[r2SCAN+rVV10] Ruddlesden-Popper Fe₂Sr₃O₆: Wulff shape elongation = 1, Wulff shape flatness = 1.16, area fraction of the dominant facet family in the Wulff shape = 34 %, weighted surface energy of the Wulff shape = 1.067 J m-2, energy of formation of a 5 nm nanocrystal = -2.459 eV per atom, Wulff shape sphericity Ψ = 0.91
[r²SCAN] RaSrO2 (R-3m): shear elastic modulus = 42 GPa, elastic modulus = 107 GPa
[r²SCAN] CrCo6Ga5 (Cmmm): bulk modulus B0 = 183 GPa
[r2SCAN+U] CuCr₂O₄ (copper chromium oxide) (I4₁/amd): V/N = 10.2 Å^3/atom [measured: volume 10.13 Å³/atom (295 K, diffraction)]
[r2SCAN+rVV10] Cd₂Mg₂Te₃Se (C2): bulk modulus B0 = 43 GPa
[r2SCAN+rVV10] ordered Mg₀.₇₅Cd₀.₂₅Te (P4̄3m), (110) face: surface formation energy = 0.45 J m-2
[QSGW with the vertex] SnZn₂GeAs₄ (I4̄): fundamental gap from vertex-corrected quasiparticle self-consistent GW = 0.97 eV, vertex-corrected QSGW direct band gap = 0.97 eV
[r2SCAN+rVV10] pseudowollastonite-type SrSiO₃: density = 3.69 g/cm³, decomposition energy ΔEd (compound minus competing phases) = -46 meV per atom, cohesive energy = 6.35 eV per atom [measured: density 3.65 g/cm³ (monoclinic)]
[r²SCAN] CaCu2Al3 (P6/mmm), interstitial H: H binding energy (one added atom) = -0.18 eV, volume occupied by a single inserted H atom = 0.5 Å3, net spin moment change of the simulation cell after inserting one hydrogen atom = 0.00 Bohr magnetons
[r²SCAN] Cu₇Ge (copper germanide) (Fm3̄m): theoretical E_gap = 0.00 eV
[r2SCAN+D4] WNCl₃ (P1̄): shear elastic modulus = 8 GPa, elastic modulus = 19 GPa
[HSE] Al₈Mg₈AsO₈N₇ (P1): E_f = -1.96 eV per atom
[HSE] SmBiS3 (Pnma) (remark: 4f levels left out): theoretical lowest direct bandgap = 2.31 eV
[r2SCAN+rVV10] Cs3Hg2MnCl9 (P-3m1): V/N = 28.2 Å^3/atom
[r2SCAN+rVV10] ordered Cd₀.₇₅Zn₀.₂₅Te (R3m): net magnetization = 0.00 μB/atom
[r²SCAN] Ti₉In₃O₂ (titanium indium oxide) (C2/m), (001) face: r2SCAN molecular adsorption energy of N₂ = -2.68 eV